Formula  Space group  System  Functional  Calculated band-gap energy [eV]  observed
rhombohedral indium sesquioxide  -  -  r2SCAN+rVV10  1.54  band gap 3.0 eV (corundum type, approximate)
Tl2Ti2AsPSe10  #8  atomically thin sheet, 1-layer-thick film  DFT (LDA)  0.88  -
(100) wurtzite-derived zinc silicon nitride surface  -  13.1-Å-thick slab  HSE06@PBE  3.54  -
(001) Mg2Ag surface  #139  20.2-Å-thick slab  PBE+D2  0.00  -
(10-10) hexagonal cadmium(II) selenide surface  -  11.2-Å-thick slab  rSCAN  1.56  bulk CdSe (α, P63mc): band gap 1.74 eV (298 K)
(010) aluminium niobate surface  #30  4.6-Å-thick slab  HSEsol  5.54  -
(110) rock-salt sodium iodide surface  -  6.8-Å-thick slab  DFT-PBE  2.97  bulk NaI (Fm-3m): band gap 5.9 eV (at an uncertain temperature)
Zr2WTiSe8  #12  atomically thin sheet, 1-layer-thick film  rev-vdW-DF2  0.00  -